How well do first-principles methods describe Ba2TiGe2O8 (Cmm2)?

Volume
- lab: 15.61 Å³/atom (diffraction)
- calculated, LDA: 15.07 Å³/atom
- calculated, B3LYP: 16.45 Å³/atom
- calculated, PBE0: 15.93 Å³/atom
- calculated, r²SCAN: 15.84 Å³/atom
- calculated, BLYP: 17.01 Å³/atom
- calculated, r²SCAN+D3: 15.65 Å³/atom
- calculated, r²SCANh: 15.75 Å³/atom
- calculated, HSE06: 15.95 Å³/atom
- calculated, RPBE: 17.1 Å³/atom
- calculated, r²SCAN+rVV10: 15.59 Å³/atom
- calculated, HSE06+D3: 15.45 Å³/atom
- calculated, revPBE: 16.93 Å³/atom
- calculated, PBE: 16.42 Å³/atom
- calculated, PBEsol: 15.67 Å³/atom